Calculated properties

At the DFT-HSE06 level, Sn2Ni2Np [I4/mmm] (remark: doubtful: the cells may be in different spin or electronic states, so their differences needn't come from the stated change) shows a maximum local spin moment of 3.937 Bohr magnetons.

According to DFT-HSE06, PuAl3 [Pm-3m] (remark: doubtful: the result may have an error that comes from the set-up or the analysis) has a maximum local spin moment of 5.119 Bohr magnetons.

According to DFT-HSE06, MnLaBaO4 [I4mm] has a maximum local spin moment of 3.765 Bohr magnetons.

According to mBEEF, VCaRbI2Cl4 [C2] (ferromagnetic) has a maximum local spin moment of 1.962 Bohr magnetons.

At the ωB97X level, SrVF6 [R-3m] shows a maximum local spin moment of 0.941 Bohr magnetons.

According to mBJ, CuMnO2 [P-1] (+2% uniaxial strain along [100], other dimensions held) has a maximum local spin moment of 3.571 Bohr magnetons. When unstrained CuMnO2 (triclinic, magnetically ordered, P-1) is measured, the ordered moment is 3.05 μB (powder, for Mn, earlier neutron diffraction).

According to DFT-HSE06, BiCrF6 [R-3] has a maximum local spin moment of 2.865 Bohr magnetons.

At the DFT (LDA) level, VRbBr3 [P63/mmc] (+1.5% uniaxial deformation along [1-100]) shows a maximum local spin moment of 3.104 Bohr magnetons. Experiment gives unstrained VRbBr3 (hexagonal, P63/mmc) an ordered moment of 1.5 μB (for V, extrapolated to 0 K).